Calculated properties

FeRb2F5 in P4/mmm, +1.5% strain applied along the [001] axis | DFT-r2SCAN (remark: doubtful: two programs disagree under PBEsol) | computed band gap 2.3 eV
Sb4Se3 in R-3m, biaxially strained by -1.5% in the (0001) plane | vdW-DF-cx | computed band gap 0.0 eV
AlAuTeSe in P4mm | rev-vdW-DF2 | computed band gap 0.0 eV
In2CF2 in P-3m1 | optB88-vdW+U | computed band gap 0.0 eV
ordered InTe0.5Se0.5 in Ima2 | TM | computed band gap 0.0 eV
Nb2CrTaC4 in C2/m | DFT-r2SCAN | computed band gap 0.0 eV
AlY2Si in Amm2 | DFT-HSE06 | computed band gap 0.0 eV
FeNaS2 in I-42d | DFT-HSE06 | computed band gap 2.5 eV
hydrogen bromide phase III in Cmc2_1, +2.4% equibiaxial strain in (001), other strain components zero | rev-vdW-DF2 | computed band gap 4.5 eV
RhCoFe6 in P-4m2 | DFT-r2SCAN | computed band gap 0.0 eV
C10H12N2 in P21/c, at 2 GPa | CAM-B3LYP | computed band gap 7.8 eV
PtFeMnTi in F-43m, +2.25% equibiaxial strain in (001), other strain components zero | DFT-r2SCAN (remark: doubtful) | computed band gap 0.0 eV
Co2Ti5Ta in P-4m2 | DFT-PBEsol | computed band gap 0.0 eV
AlBN2 in P-4m2, biaxially strained by +3% in the (110) plane | GW (G₀W₀@PBE) | computed band gap 3.8 eV
Ti2HfSSe5 in P3m1 | MGGAC | computed band gap 0.2 eV
Hg5Pt3 in Cmmm | DFT-HSE06 | computed band gap 0.0 eV
NbLiN2 in R-3m | DFT-HSE06 | computed band gap 2.0 eV
lanthanum aluminium oxide in Imma | DFT-HSE06 | computed band gap 5.2 eV; vs experiment: LaAlO3 (R-3c): band gap = 5.6 eV (single crystal, optical measurement)
SnHgCuAgTe4 in I-4, [100] axis strained by +3%, remaining dimensions unchanged | PBEsol0 (remark: doubtful: the run may have ended in a false, metastable or unconverged electronic or spin state) | computed band gap 0.3 eV
elemental sulfur in Pnnm, biaxially strained by +1.5% in the (001) plane | DFT (LDA) | computed band gap 2.0 eV; vs experiment: unstrained S (native sulfur, Fddd): band gap = 2.6 eV (approximate)
AlOsNbMg in F-43m | DFT-r2SCAN | computed band gap 0.5 eV
ordered InP0.25As0.25Sb0.5 in Aem2 | r2SCANh | computed band gap 0.5 eV
CoIrNb6 in I4/mmm | PBEsol+DMFT | computed band gap 0.0 eV
Pt5V3 in P4/mmm | DFT-PBEsol | computed band gap 0.0 eV
CaCsSbCl6 in P312 | DFT-HSE06 | computed band gap 4.4 eV
Fe2TiSi in Fm-3m | AM05 | computed band gap 0.3 eV; vs experiment: Fe2TiSi (full Heusler L2_1, Fm-3m): band gap = 0.4 eV (film, 300 K, optical absorption)
Sr4ZnCdO6 in C2/m, at 4 GPa | SCAN+rVV10 | computed band gap 1.3 eV
ordered In0.8Ga0.2N in I-4, biaxially strained by +1.2% in the (001) plane | DFT-HSE06 | computed band gap 0.8 eV; vs experiment: In0.8Ga0.2N (alloy, P63mc): band gap = 0.98 eV (film, 10 K, photoluminescence)
Ni3Pt3Mn2 in Cm | DFT-HSE06 (remark: not the ground state) | computed band gap 0.0 eV
Ge7Se6Te in C2/m, at 1.5 GPa | DFT-HSE06 | computed band gap 0.2 eV
MgPbSeTe in Pmn2_1 | LC-ωPBE | computed band gap 5.8 eV
Mg2SiS4 in P-3m1, -1% strain applied along the [11-20] axis | PBE0 | computed band gap 4.1 eV